Computed values

formula, space group, theory, remark, volume [Å³/atom], measured
BeK₄P₂, R3̄m, PBEsol, -, 31.3, volume = 32.36 Å³/atom (diffraction)
Ba₅O₈Pb₃, I4mm, SevenNet-0+D3(BJ) (machine-learned potential), -, 19.6, -
namansilite (MnNaO₆Si₂), -, r2SCAN+rVV10, -, 10.5, volume = 10.60 Å³/atom (diffraction)
Co₂Ni₃, C2/m, MEAM (force field), -, 11.0, -
GeO₃Zn, Ibam, MACE-MPA-0 (machine-learned potential), doubtful: it relaxed to a cell whose proportions differ from the given one's by over 8%, 14.6, -
Cd₂SSn₄Te₅, Cmmm, PET-OMat-S (machine-learned potential), -, 30.7, -
AlMo₁₂Ti, P2/m, PBEsol, -, 15.2, -
ScPb2, P21/m, PET-MAD-S 1.6 (machine-learned potential), -, 26.1, -